{"compound": "SrAmVO4", "space_group": "I4mm", "method": "r2SCAN+U", "6d-projected electron count per Am site in the occupied bands": 1.1, "Am 6d-band center vs. EF (occupied states) [eV]": -4.58, "5f-projected electron count per Am site in the occupied bands": 6.5, "Am 5f-band center vs. EF (occupied states) [eV]": -0.62, "3d-projected electron count per V site in the occupied bands": 3.1, "V 3d-band center vs. EF (occupied states) [eV]": -3.52}
{"compound": "Y2FeRu3", "space_group": "R-3m", "method": "DFT-r2SCAN", "4d-projected electron count per Y site in the occupied bands": 2.1, "Y 4d-band center vs. EF (occupied states) [eV]": -2.23, "3d-projected electron count per Fe site in the occupied bands": 6.6, "Fe 3d-band center vs. EF (occupied states) [eV]": -2.99, "4d-projected electron count per Ru site in the occupied bands": 7.3, "Ru 4d-band center vs. EF (occupied states) [eV]": -2.38}
{"compound": "LiGd2FeO6", "space_group": "R-3", "method": "r2SCAN+U", "net magnetic moment μ [μ_B/atom]": 0.00}
{"compound": "Hf2ZrNiPd3As4", "space_group": "Pm", "method": "DFT-r2SCAN", "elastic constant C46 [GPa]": -3.2}
{"compound": "Mo2Fe5AlB2", "space_group": "P4/mbm", "method": "DFT-r2SCAN", "size of the Al NMR quadrupolar coupling CQ [MHz]": 0.337, "highest NQR transition frequency for Al [MHz]": 0.101, "electric field gradient Vzz at B [×10²¹ V/m²]": -0.17, "EFG asymmetry parameter η at the B site": 0.20, "size of the B NMR quadrupolar coupling CQ [MHz]": 0.165, "highest NQR transition frequency for B [MHz]": 0.083}
{"compound": "Ba5Si2N6", "space_group": "C2/c", "method": "DFT-r2SCAN", "cell volume per atom [A^3/atom]": 19.2, "experimental value": "Ba5Si2N6 (P212121): volume 18.66 Å³/atom (diffraction)"}
{"compound": "Eu2GaI", "space_group": "P21/m", "method": "r2SCAN+rVV10", "average net Bader charge per Eu atom [e]": 1.11, "average net Bader charge per Ga atom [e]": -1.36, "average net Bader charge per I atom [e]": -0.87}
{"compound": "Ca6PdPt2", "space_group": "Immm", "method": "DFT-r2SCAN", "interband part of Im ε(ω) at a photon energy of 3 eV": 3.5, "interband part of Im ε(ω) at a photon energy of 5 eV": 3.4}
{"compound": "La2Cu3ZnAl4", "space_group": "P-4m2", "method": "DFT-r2SCAN", "small-sphere absorption in water over the 400–700 nm range [μm²/μm³]": 18, "small-sphere absorption in water over the 700–1350 nm range [μm²/μm³]": 7.1}
{"compound": "C16H14O5", "space_group": "P-1", "method": "r2SCAN+rVV10 shifted to the HSE06 gap", "refractive index in the long-wavelength limit": 2.01, "electronic contribution to the dielectric constant": 4.03, "optical constant n at 589 nm": 2.32, "long-wavelength birefringence": 0.905, "birefringence Δn at 589 nm": 1.501, "E_onset (direct absorption, α = 1/μm) [eV]": 2.61}
{"compound": "Ti4CuZn5", "space_group": "P4/mmm", "method": "DFT-r2SCAN", "Ti 3d partial density of states at the Fermi level per eV per Ti atom": 0.79, "Cu 3d partial density of states at the Fermi level per eV per Cu atom": 0.085, "Zn 3d partial density of states at the Fermi level per eV per Zn atom": 0.014}
{"compound": "Ti2Sb", "space_group": "Pnma", "method": "DFT-r2SCAN", "ε′(633 nm)": 1.7, "ε2 at 633 nm": 19}
{"compound": "MnRh4Ga3", "space_group": "Pmmm", "method": "DFT-r2SCAN", "cell volume per atom [A^3/atom]": 13.6}
{"compound": "BiSbO4", "space_group": "Cmcm", "method": "DFT-r2SCAN", "6s-projected electron count per Bi site in the occupied bands": 1.8, "Bi 6s-band center vs. VBM (occupied states) [eV]": -8.27, "6p-projected electron count per Bi site in the occupied bands": 1.3, "Bi 6p-band center vs. VBM (occupied states) [eV]": -3.64, "5s-projected electron count per Sb site in the occupied bands": 0.6, "Sb 5s-band center vs. VBM (occupied states) [eV]": -8.54}
{"compound": "RbLiCN2", "space_group": "P2/c", "method": "r2SCAN shifted to the HSE06 gap", "refractive index in the long-wavelength limit": 1.77, "electronic contribution to the dielectric constant": 3.12, "optical constant n at 589 nm": 1.80, "long-wavelength birefringence": 0.283, "birefringence Δn at 589 nm": 0.308, "V-number": 32}
{"compound": "Pd2PtBi", "space_group": "Pmma", "method": "DFT-r2SCAN", "interband part of Im ε(ω) at a photon energy of 3 eV": 14, "interband part of Im ε(ω) at a photon energy of 5 eV": 7.6}
{"compound": "Fr2RbIrF6", "space_group": "Fm-3m", "method": "r2SCAN shifted to the HSE06 gap with spin–orbit coupling", "refractive index in the long-wavelength limit": 1.59, "electronic contribution to the dielectric constant": 2.54, "optical constant n at 589 nm": 1.61, "V-number": 73, "E_onset (direct absorption, α = 1/μm) [eV]": 6.98, "calculated excess of the optical onset over the energy gap [eV]": 2.78}
{"compound": "TlAgI3", "space_group": "P21/m", "method": "r2SCAN+rVV10", "6s-projected electron count per Tl site in the occupied bands": 2.0, "Tl 6s-band center vs. EF (occupied states) [eV]": -4.43, "6p-projected electron count per Tl site in the occupied bands": 1.0, "4d-projected electron count per Ag site in the occupied bands": 9.8, "Ag 4d-band center vs. EF (occupied states) [eV]": -3.77, "5p-projected electron count per I site in the occupied bands": 5.2}
{"compound": "Rb3Ho2BiS6", "space_group": "C2/m", "method": "r2SCAN+rVV10", "average electron effective mass [m₀]": 0.67}
{"compound": "WCrRuPt", "space_group": "Pmmm", "method": "DFT-r2SCAN", "small-sphere absorption in water over the 400–700 nm range [μm²/μm³]": 8.6, "small-sphere absorption in water over the 700–1350 nm range [μm²/μm³]": 2.6}
{"compound": "Ca2U2O7", "space_group": "P-1", "method": "r2SCAN+U", "cell volume per atom [A^3/atom]": 14.6}
{"compound": "FeNiAu2", "space_group": "P4mm", "method": "DFT-r2SCAN", "small-sphere absorption in water over the 400–700 nm range [μm²/μm³]": 19, "small-sphere absorption in water over the 700–1350 nm range [μm²/μm³]": 4.3}
{"compound": "Ti2AlGe3", "space_group": "Amm2", "method": "DFT-r2SCAN", "4p-projected electron count per Ge site in the occupied bands": 2.9, "Ge 4p-band center vs. EF (occupied states) [eV]": -3.68}
{"compound": "LaAs2", "space_group": "P21/c", "method": "r2SCAN+rVV10", "band-gap shift per unit pressure [meV/GPa]": -20.3, "calculated V(dE_g/dV) [eV]": 1.38, "calculated direct band gap deformation potential ∂Eg,dir/∂ln V [eV]": 0.86, "K [GPa]": 68.0}
{"compound": "Ca2NiRuSn4", "space_group": "Amm2", "method": "DFT-r2SCAN", "Ca 3d partial density of states at the Fermi level per eV per Ca atom": 0.23, "Ni 3d partial density of states at the Fermi level per eV per Ni atom": 0.34, "Ru 4d partial density of states at the Fermi level per eV per Ru atom": 0.72, "Sn 5s partial density of states at the Fermi level per eV per Sn atom": 0.045, "Sn 5p partial density of states at the Fermi level per eV per Sn atom": 0.26}
{"compound": "BaCaZr8(PO4)12", "space_group": "P-1", "method": "DFT-HSE06", "calculated SOC-corrected band gap [eV]": 6.30}
{"compound": "Ta2C", "space_group": "Pnma", "method": "DFT-r2SCAN", "ρλ along the worst axis [×10⁻¹⁶ Ω m²]": 40.5}
{"compound": "1T-TiS2", "space_group": "P-3m1", "method": "r2SCAN+rVV10", "avg. Bader vol. (Ti) [Å3]": 8.6, "avg. Bader vol. (S) [Å3]": 24.6}
{"compound": "CuGaCr4S8", "space_group": "F-43m", "method": "r2SCAN with spin–orbit coupling", "magnetic anisotropy energy density [MJ/m³]": -0.049, "magnetocrystalline energy [meV per magnetic atom]": -0.019}
{"compound": "CsCl-type YAg", "method": "DFT-r2SCAN", "ωp [eV]": 5.14, "RMS Fermi velocity [×10⁵ m/s]": 6.58, "λ × ρ0 [×10⁻¹⁶ Ω m²]": 12.5}
{"compound": "Mg4Ni2GaAl", "space_group": "P-6m2", "method": "DFT-r2SCAN", "shear elastic modulus [GPa]": 46.8, "Young's modulus [GPa]": 117, "negative ratio of transverse to axial strain": 0.24, "ρ [g/cm3]": 3.90, "K [GPa]": 73.4, "elastic anisotropy index Aᵁ": 0.31}
{"compound": "Co3Pd3Pt2", "space_group": "Cmmm", "method": "DFT-r2SCAN", "N(EF) [per eV per atom]": 0.58}